{"compound": "ordered Sn0.5Ge0.5", "space_group": "P63mc", "method": "PET-OMat-S (machine-learned potential)", "volume [Å³ per atom]": 30.1}
{"compound": "C3 Nb2 Ta1", "space_group": "P-3m1", "method": "PET-OMat-S (machine-learned potential)", "volume [Å³ per atom]": 11.4}
{"compound": "ordered Si0.875Ge0.125", "space_group": "P-43m", "method": "r²SCAN", "volume [Å³ per atom]": 20.5}
{"compound": "ordered In0.25Ga0.75Sb", "space_group": "P-43m", "method": "SevenNet-l3i5 (machine-learned potential)", "volume [Å³ per atom]": 31.3}
{"compound": "VTaC2", "space_group": "P-6", "method": "DFT-LDA", "volume [Å³ per atom]": 10.5}
{"compound": "ordered InP0.75Sb0.25", "space_group": "P-43m", "method": "LAK", "volume [Å³ per atom]": 29.2}
{"compound": "Cd1 S1 Se3 Te2 Zn5", "space_group": "Cm", "method": "DFT-LDA", "volume [Å³ per atom]": 23.8}
{"compound": "Ge1 Si1 W1", "space_group": "I4mm", "method": "GGA-PBE", "volume [Å³ per atom]": 14.6}
{"compound": "Co1 Pt1 Si4", "space_group": "P4/mmm", "method": "GGA-PBEsol", "volume [Å³ per atom]": 14.1}
{"compound": "ordered Mg0.5Zn0.5O", "space_group": "R3m", "method": "GGA-PBEsol", "volume [Å³ per atom]": 11.9}
{"compound": "orthorhombic Ag2SO4", "method": "SevenNet-l3i5 (machine-learned potential)", "volume [Å³ per atom]": 14.5, "measured": "volume 13.40 Å³/atom (diffraction)"}
{"compound": "A15 Nb3Ga", "space_group": "Pm-3n", "method": "PET-OMAD-S (machine-learned potential)", "volume [Å³ per atom]": 16.8, "measured": "volume 17.21 Å³/atom (diffraction)"}
{"compound": "ordered WS0.5Se1.5", "space_group": "Pmn21", "method": "PET-OMAD-S+D3(BJ) (machine-learned potential)", "volume [Å³ per atom]": 18.3}
{"compound": "Hg1 Sb4", "space_group": "P21/c", "method": "GGA-PBE", "volume [Å³ per atom]": 34.5}
{"compound": "O3 Sn1 Zn1", "space_group": "C2/m", "method": "SevenNet-l3i5+D3(BJ) (machine-learned potential)", "volume [Å³ per atom]": 12.5}
{"compound": "Bi1 Cl8 Hg3 S2 Sb1", "space_group": "Cm", "method": "rVV10", "volume [Å³ per atom]": 27.2}